Computed values

When HgSe (F-43m) is measured, the shear modulus is 14.8 GPa (isotropic average of measured elastic constants) and the Poisson's ratio is 0.361 (isotropic average of measured elastic constants). When HgSe (zincblende, F-43m) is measured, the Debye temperature is 151 K (from elastic constants, low-temperature limit). With DFT (LDA), we obtain for wurtzite HgSe [P63mc] a Voigt–Reuss–Hill shear modulus of 14.56 GPa, an E_VRH of 40.23 GPa, a ν (Hill average) of 0.382, a polycrystalline longitudinal sound velocity of 3.036 km/s, a transverse elastic wave velocity in the polycrystal of 1.329 km/s and a Debye characteristic temperature from elastic data of 146.8 K.